Simulation summary

α-dimagnesium tricarbide ((001)-plane biaxial strain: -1.2%) was studied in PET-OMat-S (machine-learned potential), where its average volume per atom equals 13 A^3/atom. When unstrained CuGaCl4 (P-42c) is measured, the volume is 24.90 Å³/atom (288 K, diffraction). Within MACE-MPA-0 (machine-learned potential), CuGaCl4 in I-4 ((001)-plane biaxial strain: +1%) (remark: doubtful: it relaxed to a cell whose proportions differ from the given one's by over 8%) is found to have an average volume per atom of 30 A^3/atom.